Compound	Symmetry	Case	Method	Result	observed
Co<sub>2</sub>AlGe<sub>2</sub>	P-3m1, no. 164	compare: mixture	DFT-LDA	volume V calculated within the local density approximation (LDA) 12.83 Å^3/atom; LDA-calculated formation enthalpy ΔH<sub>f</sub> at 0 K -0.403 eV/atom	-
Na<sub>3</sub>TaTe<sub>4</sub>	I-43m, no. 217	compare: mixture	DFT-LDA	volume V calculated within the local density approximation (LDA) 29.27 Å^3/atom; LDA-calculated formation enthalpy ΔH<sub>f</sub> at 0 K -0.555 eV/atom	-
TiS	P6<sub>3</sub>/mmc, no. 194	compare: structure	DFT-LDA	volume V calculated within the local density approximation (LDA) 13.92 Å^3/atom; LDA-calculated formation enthalpy ΔH<sub>f</sub> at 0 K -1.671 eV/atom	volume = 15.18 Å³/atom (diffraction), formation enthalpy = -65 kcal/mol (298 K)
LuHg<sub>8</sub>Ga	R-3m, no. 166	compare: mixture	DFT-LDA	volume V calculated within the local density approximation (LDA) 21.33 Å^3/atom; LDA-calculated formation enthalpy ΔH<sub>f</sub> at 0 K -0.118 eV/atom	-
B2 LuAu	-	compare: structure	DFT-LDA	volume V calculated within the local density approximation (LDA) 20.34 Å^3/atom; LDA-calculated formation enthalpy ΔH<sub>f</sub> at 0 K -0.885 eV/atom	volume = 21.35 Å³/atom (diffraction)
Tc<sub>2</sub>AlSi<sub>2</sub>	I4/mmm, no. 139	compare: mixture	DFT-LDA	volume V calculated within the local density approximation (LDA) 12.88 Å^3/atom; LDA-calculated formation enthalpy ΔH<sub>f</sub> at 0 K -0.636 eV/atom; largest magnetic moment on any atom from DFT-LDA 0.00 μB	-